Computed values

DFT (r2SCAN) gives Ti47In16Sb [Cm, No. 8] a theoretical band-gap energy of 0.00 eV. r²SCAN+rVV10 predicts that Ba2IrO4 [I4/mmm] has a theoretical band-gap energy of 0.00 eV. As measured, Ba2IrO4 (I4/mmm) has a band gap of 0.11 eV (film, 295 K, optical absorption edge). r²SCANh gives Ca7ZnIn16O32 [P-43m] a theoretical band-gap energy of 3.38 eV. r²SCAN+U predicts that CdCo15(CO3)16 [R-3, No. 148] has a theoretical band-gap energy of 3.23 eV. hybrid DFT (HSE06) predicts that Ti2SnO6 [P-31m, No. 162] has a theoretical band-gap energy of 3.53 eV. DFT (r2SCAN) gives Lu2H3 [P4_2/mcm, No. 132] a theoretical band-gap energy of 0.00 eV. DFT (PBEsol) predicts that Zr3ZnN [Cmcm] has a theoretical band-gap energy of 0.00 eV. DD-r²SCANH predicts that C4P2F12 [P-1, No. 2] has a theoretical band-gap energy of 7.44 eV. an optimally tuned hybrid with spin-orbit coupling gives HfSi2O6 [C2/c, No. 15] a theoretical band-gap energy of 9.19 eV. evGW0 gives α-SrCN2 [Pnma, No. 62] a theoretical band-gap energy of 6.21 eV. hybrid DFT (HSE06) gives SmAlGe2O7 [P2_1/c, No. 14] (remark: 4f levels left out) a theoretical band-gap energy of 5.44 eV. an optimally tuned hybrid with spin-orbit coupling predicts that HgCdS2 [P-4m2, No. 115] has a theoretical band-gap energy of 1.44 eV. HSE06+D3 predicts that Ag3InGa2Se6 [I-4, No. 82] has a theoretical band-gap energy of 1.34 eV. hybrid DFT (HSE06) gives Sr2As2S5 [Pca2_1, No. 29] a theoretical band-gap energy of 1.93 eV. hybrid DFT (HSE06) predicts that AgBi3Te5 [P3m1, No. 156] has a theoretical band-gap energy of 0.55 eV. hybrid DFT (HSE06) predicts that Zn3SeS2 [Imm2, No. 44] has a theoretical band-gap energy of 2.92 eV.